Calculated properties

crystal & symmetry & functional & volume [Å³ per atom] & expt. \\
\hline
Zn2BeO3 & Cc & r2SCAN & 10 & - \\
TaNbO4 & I4_1/a & r2SCAN & 12 & - \\
BaZnSbF & P4/nmm & r2SCAN & 24 & volume = 24.08 Å³/atom (293 K, diffraction) \\
olivine Mn2GeO4 & - & r2SCAN+U & 12 & - \\
brownmillerite Sr2In2O5 & Ima2 & r2SCAN+rVV10 & 15 & volume = 15.46 Å³/atom (diffraction) \\
D019 Co3Pt & - & r2SCAN & 12 & - \\
Na3VO3S & R3c & r2SCAN & 16 & - \\
AcTaO4 & Cmc2_1 & r2SCAN & 14 & - \\
CaSc2Se4 & Fd-3m & r2SCAN+rVV10 & 27 & - \\
Y3AlC3 & Pmma & r2SCAN+rVV10 & 18 & - \\
ZrAuZn2 & Fm-3m & r2SCAN & 16 & - \\
stannite-type Cu2ZnSiTe4 & - & r2SCAN & 27 & - \\
Sr7Mg16HgP16 & Cm & r2SCANh & 23 & - \\
Rb3GdBr6 & C2/c & r2SCAN & 38 & - \\
MnMo3Sb4O4F36 & P1 & r2SCAN+U+rVV10 & 14 & - \\
WRh5 & Cmmm & r2SCAN & 14 & - \\